DFT results

Q: What does r2SCAN+D3(BJ) give for triclinic C10H12N2O8S2 [No. 2] (at 0.5 gigapascals)?
A: The largest H–ligand distance in the first coordination shell is 1.080 Å and the change in cell volume is -2.672 %.

Q: What does r2SCAN give for tetragonal Ti4VAl3 [No. 139]?
A: The cell volume per atom is 16 Å³ per atom.

Task: estimate the TASK result for B19 TiAu (uniaxial [010] strain of -0.75%).
Answer: total magnetic moment per atom 0.8 μ_B/atom

Q: What does r2SCAN+D3(BJ) give for W3VSe8 [P-6m2] (remark: doubtful: it includes the strain energy of another functional's geometry)?
A: The enthalpy of formation is -0.7 eV/atom.

Q: What does r2SCAN give for monoclinic ordered MgSiSb0.5P0.5As [No. 5]?
A: The computed direct gap Eg,dir is 1.259 eV.

Q: What does r2SCAN+D3(BJ) give for triclinic TiSOCl6 [No. 2] ((001)-plane biaxial strain: -3%, cell clamped out of plane)?
A: The computed direct gap Eg,dir is 2.703 eV.

Q: What does MACE-MPA-0 (machine-learned potential) give for rhombohedral W2CoNiSi2 [No. 166]?
A: The enthalpy of formation is 0.2 eV/atom.

Q: What does PBEsol give for Co2NiAl2 [R3m]?
A: The elastic stiffness constant C13 is 91.77 GPa, the elastic stiffness constant C33 is 345.1 GPa, the elastic stiffness constant C44 is 77.94 GPa, the largest single-site spin moment (m_max) is 0.954 Bohr magnetons, the Hill-averaged Poisson ratio is 0.312 and the longitudinal sound speed in the polycrystalline material is 6.532 km s⁻¹.

Q: What does r2SCAN+rVV10 give for rhombohedral CrCoF6 [No. 148]?
A: The enthalpy of formation is -2.7 eV/atom.

Measurements on CaSnO3 (Pm-3m) find a volume of 10.97 Å³/atom (diffraction).
Q: What does PBEsol give for CaSnO3 [P4/mbm]?
A: The cell volume per atom is 13 Å³ per atom.

Task: estimate the optB88-vdW result for monoclinic In6CN2 [No. 12] (cell parameters taken from Sc6CN2).
Answer: near-Fermi-level density of states (DOS, window half-width ≈ 0.2 eV) 0.262 states/eV per atom

Q: What does PBEsol give for tetragonal Ta3PdIr2 [No. 123]?
A: The elastic stiffness constant C33 is 451.1 GPa, the elastic stiffness constant C44 is 142.3 GPa, the Hill-averaged Poisson ratio is 0.317, the longitudinal sound speed in the polycrystalline material is 4.795 km s⁻¹, the transverse acoustic velocity vT in polycrystalline form is 2.484 km s⁻¹ and the elastic Debye temperature θD is 330.7 K.

Q: What does PBEsol give for cubic Co4CuSe8 [No. 216] ((111)-plane biaxial strain: +1%)?
A: The near-Fermi-level density of states (DOS, window half-width ≈ 0.4 eV) is 0.550 states/eV per atom, the strain energy is 0.879 meV atom⁻¹ and the direction-averaged in-plane stress σip (positive for tension) is 0.921 GPa.

Task: estimate the PBEsol result for Mg2Ti2Ir2InAl [P-4m2] (+1% biaxial strain in the (001) plane).
Answer: optical absorption threshold at 10 per micron 1.365 eV, reflectivity R(λ = 589 nm) 61.72 %, n(589 nm) 4.682, optical constant k at λ = 589 nm 4.079, n(193 nm) 1.785 and optical constant k at λ = 193 nm 2.455

Q: What does HISS give for tetragonal CaInZnSi2 [No. 119] (remark: without LO-TO splitting)?
A: The highest optical phonon frequency at Γ is 454 cm⁻¹.

Q: What does PET-OMat-S+D3(BJ) (machine-learned potential) give for Xe [P63/mmc]?
A: The cell volume per atom is 63 Å³ per atom.

Q: What does LDA give for orthorhombic ScHfNO2 [No. 24] ((001)-plane biaxial strain: +1%)?
A: The me* is 0.61 mₑ.

Q: What does PBEsol give for monoclinic Ga5NAs3Sb [No. 8] (cell parameters taken from In5NAs3Sb) (remark: doubtful: a control may not isolate what it is meant to, or may not be quite as described)?
A: The near-Fermi-level density of states (DOS, window half-width ≈ 0.2 eV) is 0.172 states/eV per atom.

Task: estimate the rigid-ion Morse (force field) result for tetragonal zinc metastannate (ZnSnO3) [No. 127].
Answer: cell volume per atom 12 Å³ per atom

Q: What does HSE06 give for trigonal Ba2SrZr2SnO9 [No. 164]?
A: The me* is 0.74 mₑ.

Task: estimate the HSE06+D3 result for C14H18Ag2Cl4N2 [C2/m].
Answer: computed direct gap Eg,dir 1.740 eV

Task: estimate the rVV10 result for C20H10N2 [P-1] (at 3 GPa) (remark: without LO-TO splitting).
Answer: highest optical phonon frequency at Γ 3175 cm⁻¹

Q: What does PBEsol give for trigonal CdLaAu2Zn2 [No. 164] (uniaxial [11-20] strain of +2.25%)?
A: The near-Fermi-level density of states (DOS, window half-width ≈ 0.2 eV) is 0.541 states/eV per atom, the strain energy is 3.311 meV atom⁻¹ and the longitudinal stress in uniaxial tension (+) or compression (−) is 2.156 GPa.

Q: What does r2SCAN give for TiCoGe [P-62m] (remark: doubtful: it relaxed to a cell whose proportions differ from the given one's by over 8%)?
A: The near-Fermi-level density of states (DOS, window half-width ≈ 0.2 eV) is 0.492 states/eV per atom, the spin polarisation of the electronic states near the Fermi level is 31.64 %, the VRH shear modulus G is 85.02 GPa, the E_VRH is 217.5 GPa, the elastic stiffness constant C11 is 273.7 GPa and the elastic stiffness constant C12 is 76.91 GPa.